Calculated properties

With PBE0, we obtain for monoclinic barium pentatitanate (BaTi₅O₁₁) (P2₁/c, #14) a V/N of 11.8 Å3/atom. Experiment gives it a volume of 11.77 Å³/atom (diffraction).